DFT results

Q: What does GGA-PBE give for B2 TaW?
A: The E<sub>f</sub> is -0.09 eV/atom.

Task: estimate the r2SCAN meta-GGA result for Ti2VMoSi8 (C222).
Answer: E<sub>f</sub> -0.47 eV/atom

Task: estimate the r2SCAN+rVV10 result for Ba2HfZrO6 (P4/mmm) (remark: doubtful: it includes the strain energy of another functional's geometry).
Answer: E<sub>f</sub> -3.74 eV/atom

Task: estimate the PET-OMat-S (machine-learned potential) result for Al<sub>3</sub>Ga<sub>2</sub>In<sub>3</sub>NP<sub>7</sub> (Cm).
Answer: E<sub>f</sub> -0.35 eV/atom

Task: estimate the PET-OMAD-S (machine-learned potential) result for ReSi<sub>4</sub>Ta (C2/m).
Answer: E<sub>f</sub> -0.46 eV/atom

Q: What does PET-OMAD-S (machine-learned potential) give for C<sub>2</sub>Ge<sub>2</sub>Si (Cm)?
A: The E<sub>f</sub> is 0.71 eV/atom.

Q: What does DFT-LDA give for zircon-type ScPO4 (I41/amd)?
A: The E<sub>f</sub> is -3.25 eV/atom.

Q: What does r2SCAN+D3(BJ) give for 1T'-molybdenum(IV) telluride?
A: The E<sub>f</sub> is -0.29 eV/atom.
Experimentally, it has a formation enthalpy of -84 kJ/mol (powder, 298.15 K, quoted from O'Hare and Hope).

Task: estimate the SevenNet-0 (machine-learned potential) result for M-type lutetium orthotantalate (C2/c).
Answer: E<sub>f</sub> -3.32 eV/atom

Task: estimate the GGA-PBE result for KBiO3 (R-3c) (remark: doubtful: it includes the strain energy of another functional's geometry).
Answer: E<sub>f</sub> -1.08 eV/atom

Q: What does DFT-LDA give for a two-dimensional structure of MgO<sub>4</sub>Sn<sub>3</sub> (Pmm2) (1-layer)?
A: The E<sub>f</sub> is -1.68 eV/atom.

Task: estimate the PET-OMat-S (machine-learned potential) result for AlGa<sub>2</sub>In<sub>5</sub>Te<sub>8</sub> (C2).
Answer: E<sub>f</sub> -0.26 eV/atom

Task: estimate the MACE-MPA-0 (machine-learned potential) result for lithium indium disulfide (LiInS<sub>2</sub>) (R3m).
Answer: E<sub>f</sub> -0.86 eV/atom

Task: estimate the PW91 result for BiSbSnTe<sub>4</sub> (P2) (remark: doubtful: it includes the strain energy of another functional's geometry).
Answer: E<sub>f</sub> -0.12 eV/atom

Task: estimate the revPBE result for Ge<sub>2</sub>N<sub>8</sub>Si<sub>3</sub>Zr (R-3m).
Answer: E<sub>f</sub> -0.40 eV/atom

Q: What does TPSS give for AlInO<sub>3</sub> (Cm) (remark: doubtful: it includes the strain energy of another functional's geometry)?
A: The E<sub>f</sub> is -2.22 eV/atom.

Q: What does GGA-PBEsol give for MgZnSiO4 (Imma)?
A: The E<sub>f</sub> is -2.45 eV/atom.

Task: estimate the GGA-PBE result for ThCr2Si2-type As<sub>2</sub>BaPd<sub>2</sub>.
Answer: E<sub>f</sub> -0.76 eV/atom

Task: estimate the r2SCAN meta-GGA result for GePdPtSi (Pm).
Answer: E<sub>f</sub> -0.54 eV/atom

Task: estimate the GGA-PBE result for CoGeNiSi (Pmc2<sub>1</sub>) (remark: doubtful: it includes the strain energy of another functional's geometry).
Answer: E<sub>f</sub> -0.28 eV/atom

Task: estimate the PET-OMat-S (machine-learned potential) result for AlIn<sub>2</sub>N<sub>8</sub>Sc<sub>3</sub>Y<sub>2</sub> (Pmm2).
Answer: E<sub>f</sub> -1.17 eV/atom

Task: estimate the PBE+D3(BJ) result for a sheet of 3R-ZrCl2 (R3m) (1 layer).
Answer: E<sub>f</sub> -1.78 eV/atom

Task: estimate the GGA-PBE result for ordered Ta<sub>0.5</sub>Nb<sub>0.5</sub>N (P-6m2) (remark: doubtful: it includes the strain energy of another functional's geometry).
Answer: E<sub>f</sub> -1.24 eV/atom

Task: estimate the SevenNet-l3i5 (machine-learned potential) result for Al<sub>2</sub>GaLa<sub>3</sub>O<sub>9</sub> (P-3m1).
Answer: E<sub>f</sub> -3.08 eV/atom